Calculated properties

Formula	Symmetry	System	lab value	Method	Remark	Calculated Eg [eV]
Ba15CdZr12Ti4O48	Cm	-	-	r2SCANh	-	4.05
NdRbSe₂	R3̄m	-	-	DFT-HSE06	4f levels left out	2.65
Cu₂MoO₅	C2/m	-	-	DFT-HSE06	-	3.07
rock-salt lanthanum antimonide	Fm3̄m	-	band gap 0 eV (NaCl type, a metal, no gap)	DFT-r2SCAN	-	0.00
NSiTi₂	P6₃/mmc	-	-	DFT-r2SCAN	-	0.00
CrO₄₈Pb₁₆Zr₁₅	P1	-	-	DFT-HSE06	-	2.24
CuZn2AlS4	I-42m	-	-	DD-RSH-CAM with spin-orbit coupling	-	3.93
AgLaLiTe₄	P4/nmm	-	-	DFT-HSE06	-	0.00
Ba₂CdTe₃	Pnma	start: r²SCAN	-	GW (G0W0@r2SCAN)	-	2.69
MgNTi₃	Pm3̄m	without spin polarization	-	DFT-r2SCAN	-	0.00
CN₆Si₄Y₂	P2₁/c	-	-	an optimally tuned hybrid with spin-orbit coupling	-	4.81
CuLaO₈W₂	P1̄	-	-	DD-r2SCANH with spin-orbit coupling	-	3.07
CuO₂Rb₃	P2₁/c	-	-	DFT-HSE06	-	3.06
CuMg2GaS4	Pmn21	-	-	DFT-HSE06	-	3.08
La₆PdRh₃	P2₁/m	-	-	DFT-PBEsol	-	0.00
ordered MoSe₀.₅S₁.₅	P6₃/mmc	-	MoSe0.5S1.5 (alloy, P63/mmc): optical gap 1.79 eV (1 layer, photoluminescence)	r2SCAN+rVV10	-	0.95
CuInSTe	Cc	-	-	HSE06+D3	-	1.26
As₁₆Be₈Sn₇Ti	I4̄	-	-	r2SCANh	-	1.30
gallium iodate (Ga(IO₃)₃)	P6₃	-	optical gap 3.94 eV (at an unstated temperature, by optical measurement)	DFT-HSE06	-	4.91
Mg8Cd7SnTe4Se12	P1	-	-	DD-RSH-CAM with spin-orbit coupling	-	2.00
AuGeI₅	C2/c	-	-	G0W0 with spin-orbit coupling	-	2.57
AgCaPd₂	I4/mmm	-	-	DFT-r2SCAN	-	0.00
BiIMgSe₂	C2/m	-	-	G0W0 with spin-orbit coupling	-	2.12
ClIrPr	P3̄m1	-	-	r2SCAN+D4	4f levels left out	0.00